Computed values

TiZnGa (P6_3/mmc, No. 194) by HSE06 (remark: without LO-TO splitting) → ω_max(Γ) 259 cm⁻¹
BeHgGeSe4 (I-4, No. 82) by PBEsol (remark: without LO-TO splitting) → ω_max(Γ) 493 cm⁻¹
BaCuNiF6 (C2, No. 5) by MACE-MPA-0 (machine-learned potential) (remark: without LO-TO splitting) → ω_max(Γ) 445 cm⁻¹
CdAuF5 (P-1, No. 2) by r2SCAN (remark: without LO-TO splitting) → ω_max(Γ) 586 cm⁻¹
Ti3Zn5 (Pmmm, No. 47) by PET-OMat-S (machine-learned potential) (remark: without LO-TO splitting) → ω_max(Γ) 262 cm⁻¹
Pd6AuCu2Sn3 (Pmmm, No. 47), (010) in-plane biaxial strain of -1.5% by PBEsol (remark: without LO-TO splitting) → ω_max(Γ) 211 cm⁻¹
Ag2FeSe2O6 (R-3m, No. 166) by r2SCAN (remark: not the ground state; without LO-TO splitting) → ω_max(Γ) 755 cm⁻¹
TiSHI (R3m, No. 160) by rVV10 (remark: without LO-TO splitting) → ω_max(Γ) 908 cm⁻¹
MnFe5Ni6 (Cmmm, No. 65) by SevenNet-0 (machine-learned potential) (remark: without LO-TO splitting) → ω_max(Γ) 280 cm⁻¹
BaCu2Si (R3m) by MACE-MPA-0 (machine-learned potential) (remark: without LO-TO splitting) → ω_max(Γ) 252 cm⁻¹
Li2CN2 (lithium cyanamide) (I4/mmm, No. 139) by PBEsol (remark: without LO-TO splitting) → ω_max(Γ) 2072 cm⁻¹ [experiment: highest zone-centre phonon = 2035 cm⁻¹ (powder, diffuse-reflectance FTIR)]
Hf6SiGe5 (C2, No. 5) by SevenNet-l3i5 (machine-learned potential) (remark: without LO-TO splitting) → ω_max(Γ) 332 cm⁻¹
Ag3Zn (Pm-3m, No. 221) by PET-OMAD-S (machine-learned potential) (remark: without LO-TO splitting) → ω_max(Γ) 181 cm⁻¹
CrPt6As (P4/mmm, No. 123) by PET-OMat-S (machine-learned potential) (remark: without LO-TO splitting) → ω_max(Γ) 204 cm⁻¹
ordered Hf0.5Zr0.5O2 (P2_1/c, No. 14) by PBEsol (remark: without LO-TO splitting) → ω_max(Γ) 784 cm⁻¹
ordered Sn0.5Si0.5C3 (Amm2, No. 38) by r2SCAN (remark: without LO-TO splitting) → ω_max(Γ) 1579 cm⁻¹